TiIr4Al5 (space group P4/mmm) was studied in MACE-MPA-0 (machine-learned potential), where its B_0 equals 210 GPa.
Within HSE06 hybrid DFT, an Y-for-Sb substitution in SnSb2Te4 (space group No. 166) (25% Y substitution) is found to have a calculated maximum gap around the Fermi energy of 0.566 eV and a calculated E_LUMO − E_HOMO of 0.566 eV.
a (100)-oriented SrMgPt2Zn surface (space group No. 119) (slab thickness = 8.3 Å) was studied in r2SCAN meta-GGA, where its mean distance to the closest neighbouring atom equals 2.667 angstrom, its distance between the top and bottom atomic planes of the slab equals 6.408 angstrom and its minimum distance between any two atoms equals 2.482 angstrom.
Cu substituting for Ag in LaRhAgGa2 (space group Cmme) (1 in 6) was studied in r2SCAN meta-GGA, where its a-axis lattice constant equals 6.172 angstrom, its unit-cell edge length b equals 6.195 angstrom, its unit-cell parameter c equals 10.32 angstrom, its mean dopant-site bond length (CN = 5) equals 2.458 angstrom and its lattice volume change on a per-atom basis equals -1.364 %.
The neutral Te vacancy (site 2 of 3) in ordered In0.8Ga0.2Te0.6Se0.4 (space group No. 8) (pure-element reservoirs, 30-atom supercell) was studied in vdW-DF-cx (remark: doubtful: it includes the strain energy of another functional's geometry), where its E_form equals 1.03 eV.
a (110)-oriented BaSr2Zn surface (space group No. 123) (slab thickness = 5.6 Å) was studied in r2SCAN meta-GGA (remark: doubtful), where its D(E) averaged from about 0.2 eV below to about 0.2 eV above E_F equals 1.199 states/eV per atom.
Sc7Cl12 (space group No. 148) was studied in SCAN, where its D(E) averaged from about 0.4 eV below to about 0.4 eV above E_F equals 0.721 states/eV per atom.
Within DFT-LDA, a (001)-oriented VSn surface (space group No. 139) (slab thickness = 22.3 Å) is found to have a calculated electronic band gap of 0.00 eV.
The neutral Ga vacancy (site 2 of 2) in Sc3InGa2N6 (space group No. 38) (pure-element reservoirs, 24-atom supercell) was studied in DFT (PBEsol), where its E_form equals 4.75 eV.
a (11-20)-oriented Sn2Si7C surface (space group No. 160) (slab thickness = 7.7 Å) was studied in rev-vdW-DF2 (remark: doubtful: it includes the strain energy of another functional's geometry), where its γ_surf equals 1.32 J/m^2.
Within DFT-LDA, the (010) surface of AgZnGaS3 (space group Cm) (9.5 Å film) is found to have a calculated smallest valence-to-conduction band gap at the same k-point of 1.595 eV.
RbNbCl6 (space group R-3) was studied in PET-OMAD-S (machine-learned potential) (remark: without LO-TO splitting), where its ω_max(Γ) equals 356 cm⁻¹.
Within DFT (PBEsol), MnAgCuAl (space group No. 216) is found to have an a-axis lattice constant of 6.084 angstrom, a crystal density of 7.472 g/cm³, a mean distance to the closest neighbouring atom of 2.634 angstrom and an average bond length from Ag to its 8 closest atoms of 2.634 angstrom.
The neutral Bi vacancy (next to 3 Au and 3 Cu) in AuCu3Sn2Bi2 (space group No. 156) (32-atom simulation cell) was studied in r2SCAN meta-GGA, where its average outward relaxation of the first-neighbor shell around the defect equals -0.013 angstrom and its maximum host-atom displacement Δr_max equals 0.097 angstrom.
Sr2AcYO4I2 (space group No. 38) was studied in MACE-MPA-0+D3(BJ) (machine-learned potential), where its formation enthalpy equals -3.00 eV/atom.
Within HSE06 hybrid DFT, NbRuP (space group Pnma) is found to have a D(E) averaged from about 0.4 eV below to about 0.4 eV above E_F of 0.233 states/eV per atom.
Ag2Zn3Ga2 (space group No. 12) was studied in AM05, where its D(E) averaged from about 0.2 eV below to about 0.2 eV above E_F equals 0.285 states/eV per atom.
Within r2SCAN meta-GGA, a Sn-for-Sb substitution (site 2 of 2) in ordered ScAs0.25Sb0.75 (space group No. 65) (1 out of 12) is found to have a D(E) averaged from about 0.4 eV below to about 0.4 eV above E_F of 0.194 states/eV per atom.
Measurements on undoped Ca2CdAs2 (Cmc21) find a band gap of 1.0 eV (UV/vis absorption). Within HSE06 hybrid DFT, the neutral Ca vacancy (5-fold site) in Ca2CdAs2 (space group No. 36) (30-atom simulation cell) is found to have a calculated maximum gap around the Fermi energy of 1.529 eV and a calculated E_LUMO − E_HOMO of 0.000 eV.
Within r²SCAN+SOC, a (100)-oriented LaIr2In2 surface (space group No. 139) (slab thickness = 8.6 Å) (remark: doubtful: it includes the strain energy of another functional's geometry) is found to have a γ_surf of 1.14 J/m^2.
The neutral Rh vacancy in Hf2RhAu3 (space group No. 99) (pure-element reservoirs, 24-atom supercell) was studied in HSE06 hybrid DFT (remark: doubtful: it includes the strain energy of another functional's geometry), where its E_form equals 2.12 eV.
Within PET-MAD-S 1.6 (machine-learned potential), Ba2MoO4 (space group No. 139) is found to have a volume of 15.5 Å³/atom.
a (100)-oriented Cr2B surface (space group No. 140) (slab thickness = 5.1 Å) was studied in DFT (PBEsol), where its γ_surf equals 4.57 J/m^2.
Within r2SCAN meta-GGA, Pd5Se4 (space group P21/c) is found to have a formation enthalpy of -0.33 eV/atom.